WC gives monoclinic Ba3MoO6 (space group C2/m) a theoretical minimum direct band gap of 2.444 eV. HSE06 hybrid DFT gives tetragonal LiMg2NS (space group P4/mmm) a theoretical minimum direct band gap of 3.326 eV and a median energy of optical excitations of 7.064 eV. PBE0 predicts that rhombohedral ordered Cd0.5Zn0.5Se0.5Te0.5 (space group R3m) has a theoretical minimum direct band gap of 2.264 eV. HSE12s gives rhombohedral silicon phosphide (SiP) (space group R3m) a theoretical minimum direct band gap of 2.660 eV. Experimentally, SiP (Cmc21) has a band gap of 1.71 eV. r2SCAN meta-GGA gives tetragonal Cu2ScAlSe4 (space group I-42m) (biaxial ε∥ = +1.5%, (001) plane) a theoretical minimum direct band gap of 1.456 eV. CAM-B3LYP predicts that tetragonal Ga2GeTe (space group I-42d) (biaxial ε∥ = +1%, (001) plane) has a theoretical minimum direct band gap of 3.009 eV, a ΔE vs. the undeformed cell of 1.616 meV atom⁻¹ and an average in-plane normal stress (+ tensile, − compressive) of 0.958 GPa. HSEsol gives Mg3ZnO4 (space group C2/m) (at 4.5 GPa) a theoretical minimum direct band gap of 5.757 eV. evGW0@r2SCAN gives rhombohedral NaMg4Sb3 (space group R-3m) a theoretical minimum direct band gap of 1.809 eV. HSE06 hybrid DFT gives beta-barium hexafluorozirconate (biaxially strained by +3% in the (001) plane, cell otherwise fixed) a theoretical minimum direct band gap of 8.680 eV, a ΔE vs. the undeformed cell of 14.43 meV atom⁻¹ and an average in-plane normal stress (+ tensile, − compressive) of 4.713 GPa. GGA-PBEsol gives tetragonal magnesium telluride (MgTe) (space group P4_2/mnm) (at 4 GPa) (remark: doubtful: the result may have an error that comes from the set-up or the analysis) a theoretical minimum direct band gap of 0.462 eV. When MgTe (F-43m) at ambient pressure is measured, the band gap is 3.5 eV (quoted in the Experimental column of Table 1). HSE06 hybrid DFT predicts that scrutinyite (lead dioxide) ([100] axis strained uniaxially by -0.5%) has a theoretical minimum direct band gap of 0.353 eV, a ΔE vs. the undeformed cell of 0.099 meV atom⁻¹ and a uniaxial stress (tension positive) of -0.503 GPa. HSE06 hybrid DFT gives orthorhombic Ba2MgS3 (space group Immm) a theoretical minimum direct band gap of 3.109 eV. GGA-PBEsol gives MgCd2ZnSe4 (space group P-42m) a theoretical minimum direct band gap of 1.076 eV. TASK predicts that hexagonal Mg5ZnO6 (space group P-6m2) (biaxial ε∥ = +2%, (11-20) plane) has a theoretical minimum direct band gap of 4.472 eV. r2SCAN meta-GGA predicts that BaZnSbH (space group P3m1) has a theoretical minimum direct band gap of 1.596 eV. r2SCAN+D3(BJ)-ATM predicts that titanium dioxide(B) ([001] axis strained uniaxially by +1%) has a theoretical minimum direct band gap of 3.398 eV. In the lab, unstrained TiO2 (anatase, I41/amd) shows a smallest direct gap of 3.5 eV.